| formula | symmetry | case | functional | remark | result | experimental value |
|---|---|---|---|---|---|---|
| PbIr2O6 | P-31m | - | r²SCAN | - | atomic volume 13.5 Å^3/atom | - |
| rutile stannic oxide | - | - | r²SCAN | - | phononic thermal conductivity κ_ph parallel to the crystallographic a axis at 300 K from the BTE at the r2SCAN level 39.22 W/m-K; b-axis lattice thermal conductivity at 300 K from the Boltzmann transport equation with r2SCAN 39.22 W/m-K; c-axis phonon thermal conductivity κ_ph at T = 300 K (Boltzmann transport equation, r²SCAN meta-GGA) 59.92 W/m-K; thermal-conductivity-weighted median phonon mean free path at 300 K from r2SCAN BTE calculations 80.4 nm; lattice contribution to the thermal conductivity at 300 K (directional average, single isotope per element, r2SCAN + BTE) 48.75 W/m-K; Γ_4ph/Γ_total of heat-carrying phonons at 300 K (r2SCAN, BTE) 3.8 % | thermal conductivity = 55 W/(m K) (rutile, in the basal plane), thermal conductivity = 98 W/(m K) (along c, 300 K) |
| K3Au7 | Cmmm, #65 | - | r²SCAN | - | calculated density 9.32 g/cm^3; energy above the convex hull of competing phases 6 meV atom⁻¹; cohesive energy of the solid 2.96 eV atom⁻¹; total density of states (TDOS) at E_F 0.21 per eV per atom | - |
| clinopyroxene NaScGe2O6 | - | temperature: 300 | Boltzmann equation in PBEsol | - | average lattice thermal conductivity at 300 K from the Boltzmann transport equation (PBEsol) 2.41 W/m-K; phonon thermal conductivity κ_ph in the direction where it is lowest, from the Boltzmann equation with the PBEsol functional at 300 K 1.86 W/m-K; lattice thermal conductivity anisotropy κ_max/κ_min at 300 K (PBEsol, BTE) 1.69; average fractional linewidth Γ/ω at T = 300 K from the phonon BTE with PBEsol force constants 4.35 %; κ_C/(κ_P + κ_C) at T = 300 K (PBEsol phonon BTE) 25.67 % | - |
| Fe3AlSi2 (21-30) surface | P6/mmm, #191 | - | r²SCAN | - | γ_surf 2.05 J m⁻² | - |
| rhombohedral lanthanum tungsten nitride | - | - | r²SCAN+rVV10 | - | calculated lowest direct bandgap 1.62 eV | smallest direct gap = 2.2 eV (powder) |
| Cs3KS4 | Immm | - | a photodiode's simulation (drift-diffusion, with HSE06's gap and carriers and r²SCAN+rVV10's spectrum) | for evenly absorbed light, since the calculation absorbs none | PD bandwidth 0.147 GHz; saturation current density J_sat 21.6 A/cm² | - |
| olivine-type LiInSiO4 | - | - | HSE06 | - | formation energy -2.35 eV atom⁻¹ | - |